Calculations on Pb_Al in ScIn2AlN4 (space group R3m) (1-in-4 replacement) with BEEF-vdW (remark: doubtful: it includes the strain energy of another functional's geometry) yield a substitution energy of 5.48 eV.

Calculations on a neutral As vacancy (site 2 of 7) in In7GaPAs7 (space group P1) (32-atom cell) with r²SCAN0 (remark: doubtful: the moment doesn't fit the electron count, so bands are partly filled on this k-mesh) yield a total spin magnetic moment of the cell of 0.501 Bohr magnetons and a maximum local spin moment of 0.090 Bohr magnetons.

Calculations on Ga2SeTe2 (space group Cm) with DFT-HSE06 yield a theoretical energy gap of 1.98 eV. When Ga2SeTe2 (defect zincblende, vacancies without long-range order, F-43m) is measured, the band gap is 1.27 eV (optical transmission and reflectance).

Calculations on neutral Ta_Ti in TiTaB3 (space group Cmcm) (50-atom cell, μ_i = μ_i(pure element)) with DFT-PBEsol yield a formation energy E_f of 0.75 eV.

Calculations on neutral Va_Bi in BaCuBiAs (space group P4/nmm) (supercell size: 32 atoms) with DFT-r2SCAN yield a density of states within about 0.4 eV of the Fermi energy of 0.562 states/eV per atom.

Calculations on MgSc5Cu6 (space group Immm) with PET-OMat-S (machine-learned potential) yield a formation energy per atom of -0.25 eV atom⁻¹.

With r²SCAN+SOC, we obtain for Mg substituting for Sc in Sc2Pd4ZnIn (space group R-3m) (1 in 8) (remark: doubtful: it includes the strain energy of another functional's geometry) a substitution energy of 0.77 eV.

Calculations on a neutral Sn-on-Hf antisite (13-fold site) in Hf6RhSn2 (space group P-62m) (27-atom cell, from the pure elements) with BLYP (remark: doubtful: it includes the strain energy of another functional's geometry) yield a formation energy E_f of 1.54 eV.